Simulation summary

[r2SCAN+D3(BJ)] NaLiGeF6 [No. 149]: formation enthalpy = -2.96 eV per atom
[r2SCAN+rVV10] H-phase Ti2AlN: formation enthalpy = -1.34 eV per atom
[DFT (PBEsol)] GaIn4As5 [Imm2]: formation enthalpy = -0.21 eV per atom
[DFT-LDA] Rb2NaP [No. 194]: formation enthalpy = -0.30 eV per atom
[DFT (PBEsol)] GdTi2Mn3 [P4/mmm] (remark: not the ground state): formation enthalpy = 0.01 eV per atom
[r2SCAN-L] AlSe [P63/mmc] (remark: doubtful: it includes the strain energy of another functional's geometry): formation enthalpy = -0.38 eV per atom
[PET-OMat-S (machine-learned potential)] L12 CrPd3 (remark: not the ground state): formation enthalpy = -0.09 eV per atom
[r2SCAN+rVV10] OsPt5 [No. 65]: formation enthalpy = 0.09 eV per atom
[hybrid DFT (HSE06)] D03 Fe3Ga [Fm-3m]: formation enthalpy = -0.07 eV per atom
[DFT (r2SCAN)] RbKAg2Te2 [No. 164]: formation enthalpy = -0.77 eV per atom
[r2SCAN+D3(BJ)] SiWO5 [C2/c]: formation enthalpy = -2.56 eV per atom
[SevenNet-l3i5+D3(BJ) (machine-learned potential)] CaHfF6 [Fm-3m]: formation enthalpy = -3.96 eV per atom
[DFT (r2SCAN)] YAu2Mg2 [No. 139]: formation enthalpy = -0.67 eV per atom
[DFT (PBEsol)] Nb4B2SnTe [No. 187]: formation enthalpy = -0.51 eV per atom
[MS-B86bl] Hf2NbGa [No. 123]: formation enthalpy = -0.28 eV per atom
[hybrid DFT (HSE06)] TaSnSe2 [P-6m2]: formation enthalpy = -0.70 eV per atom
[DFT (r2SCAN)] In3GaAs3Bi [R3m]: formation enthalpy = -0.30 eV per atom
[optB88-vdW] AlGeS2 [No. 166] (remark: doubtful: it includes the strain energy of another functional's geometry): formation enthalpy = -0.81 eV per atom
[optB88-vdW] titanium monoaluminide [No. 51]: formation enthalpy = -0.38 eV per atom [experiment: TiAl (P4/mmm): formation enthalpy -73 kJ/mol]
[hybrid DFT (HSE06)] RbLi2F3 [I4/mmm]: formation enthalpy = -2.93 eV per atom
[DFT (r2SCAN)] Rb2TlGaSe6 [No. 8]: formation enthalpy = -0.58 eV per atom
[DFT (PBEsol)] K2HfNbO6 [No. 225]: formation enthalpy = -2.64 eV per atom
[SevenNet-l3i5+D3(BJ) (machine-learned potential)] HfTeSe2S2 [No. 2]: formation enthalpy = -0.76 eV per atom
[DFT-LDA] ZrPt3S8 [No. 164]: formation enthalpy = -0.82 eV per atom
[DFT (PBEsol)] ScSH [No. 187]: formation enthalpy = -1.52 eV per atom
[MS2] ZrRuSi2 [No. 166]: formation enthalpy = -0.60 eV per atom
[DFT (PBEsol)] Mn2OSe [No. 122] (remark: not the ground state): formation enthalpy = -0.61 eV per atom
[DFT-LDA] ordered Al0.25In0.75P [No. 221]: formation enthalpy = -0.08 eV per atom
[hybrid DFT (HSE06)] Mg2PbSnTe4 [No. 25]: formation enthalpy = -0.64 eV per atom
[PET-OMat-S (machine-learned potential)] VMo5 [No. 65]: formation enthalpy = -0.07 eV per atom
[N12] Zn2TiSnO6 [R3]: formation enthalpy = -1.95 eV per atom
[hybrid DFT (HSE06)] Zr2WMo3N6 [No. 149]: formation enthalpy = -0.71 eV per atom